Compound  Space group  Case  Functional  Remark  Result  experiment
LaMnCoP₂  I4̄m2  -  PBEsol  -  atomic volume 15.4 Å3/atom  -
VS₂  R3m  -2.4% axial strain in the [11̄00] direction  SCAN+rVV10  -  density of states N(E) averaged over approximately E_F ± 0.2 eV 0.200 states/eV per atom; average band velocity magnitude at E_F 1.554 10⁵ m/s; spin polarisation in the vicinity of the Fermi level -68.82 %; largest atomic spin magnetic moment 0.985 Bohr magnetons  -
CsNaPH  P3m1  2 GPa  r2SCAN  -  low-frequency dielectric constant 8.3  -
1T-SnSe2  P-3m1  +1.5% biaxial strain in the (0001) plane  r2SCAN+D3(BJ)  -  a 3.883 Å; c 6.133 Å; mass density 5.736 g/cm³; mean nearest-neighbour distance 2.729 Å; shortest Se–neighbor distance in the first coordination shell 2.729 Å; maximum distance from Se to its first-shell neighbors 2.729 Å  unstrained SnSe2 (P-3m1): a = 3.811, c = 6.141 Å (diffraction); unstrained SnSe2 (trigonal, P-3m1): density 6.01 g/cm³
Ga5PBi3Sb  R3m  -  PBEsol  without LO-TO splitting  highest phonon wavenumber at q = 0 (without LO–TO splitting) 322 cm⁻¹  -
CdGa4Sb4S  R3m  -  r2SCAN  -  atomic volume 28.2 Å3/atom  -
SrZnCdF6  P312  -  HSE06  -  theoretical energy band gap 6.50 eV  -
GaIn₂As₂Sb  P3m1  -  PET-MAD-S 1.6 (machine-learned potential)  -  enthalpy of formation -0.28 eV atom⁻¹  -
YTaC₂  R3̄m  -  PET-OMat-S (machine-learned potential)  -  C44 161.5 GPa; Voigt-Reuss-Hill Poisson ratio ν_VRH 0.209; longitudinal sound speed in the polycrystalline material 6.588 km s⁻¹; S-wave velocity of the polycrystalline material 3.994 km s⁻¹; Debye temperature from elastic wave velocities 556.4 K  -
Ca₂AlGaTa₂O₁₀  C2  -  MACE-MPA-0 (machine-learned potential)  -  enthalpy of formation -3.04 eV atom⁻¹  -
IrAl  P3m1  -  WC  -  density of states N(E) averaged over approximately E_F ± 0.2 eV 0.634 states/eV per atom  -
Zr₂S₃Se  C2/m  -  r2SCAN+D3(BJ)  doubtful  effective mass of electrons 0.49 m₀  -
Ti3W2Zn  Cmmm  -  HSE06  -  theoretical energy band gap 0.00 eV  -
RbScC2S4O2  P-1  -  HSE06  -  theoretical energy band gap 2.38 eV  -
TaCo₂Ga  Fm3̄m  under biaxial strain of -3.6% in the (001) plane  LDA  -  density of states N(E) averaged over approximately E_F ± 0.2 eV 0.890 states/eV per atom; average band velocity magnitude at E_F 2.207 10⁵ m/s; spin polarisation in the vicinity of the Fermi level 17.36 %; largest atomic spin magnetic moment 0.452 Bohr magnetons  -
KRhTe2  C2/m  -  PBEsol  -  atomic volume 27.4 Å3/atom  -
CV2  P-3m1  +2.4% uniaxial strain along [11-20], other dimensions held  PBEsol  -  lowest zone-center optical phonon frequency (negative if imaginary) 213.6 cm⁻¹  -
Ca₂Os₂Si₂C  C2/m  -  PET-OMat-S (machine-learned potential)  -  bulk modulus K 102 GPa  -
HgCd₃O₄  Pmmm  +1.5% axial strain in the [010] direction  PET-OMat-S (machine-learned potential)  -  lowest zone-center optical phonon frequency (negative if imaginary) 63.34 cm⁻¹  -
VCuZn6  P4/mmm  -  HSE06  -  theoretical energy band gap 0.00 eV  -
Mg2In2Se5  P-3m1  -  HSEsol  -  theoretical minimum direct band gap 1.395 eV  -
Pt₈Pd  I4/mmm  -  PET-OMat-S (machine-learned potential)  -  atomic volume 15.6 Å3/atom  -
Ni2In-type BaF₂  -  -  r2SCAN  -  energy relative to the fluorite phase 95.56 meV atom⁻¹  -
Sc₂ZrGaO  P4/mmm  -  MACE-MPA-0 (machine-learned potential)  -  enthalpy of formation -1.47 eV atom⁻¹  -
AgAlSe₂  P4₂/m  -  GW (G0W0@r2SCAN)  -  theoretical energy band gap 4.02 eV  AgAlSe2 (I-42d): band gap 2.55 eV
RhAsSe  P213  -  PET-OMAD-S (machine-learned potential)  -  atomic volume 17.3 Å3/atom  -
rock-salt ZrS  Fm3̄m  -  HSE06  -  atomic volume 17.5 Å3/atom  ZrS (P4/nmm): volume 19.88 Å³/atom (diffraction)
NbIn₂  P4/mmm  -  PET-MAD-S 1.6 (machine-learned potential)  without LO-TO splitting  highest phonon wavenumber at q = 0 (without LO–TO splitting) 192 cm⁻¹  -
HfNi₅Al₄  P4/mmm  -  LDA  -  density of states N(E) averaged over approximately E_F ± 0.2 eV 0.592 states/eV per atom  -
Na₂CaZnF₆  Fm3̄m  -  PBEsol  -  effective mass of electrons 0.56 m₀  -
B5N4Sb  Imm2  on the lattice of B5N4As  PBEsol  -  lowest zone-center optical phonon frequency (negative if imaginary) 170.1 cm⁻¹  -
Li₂H₆S₃O  Cm  -  rVV10  -  bulk modulus K 13 GPa  -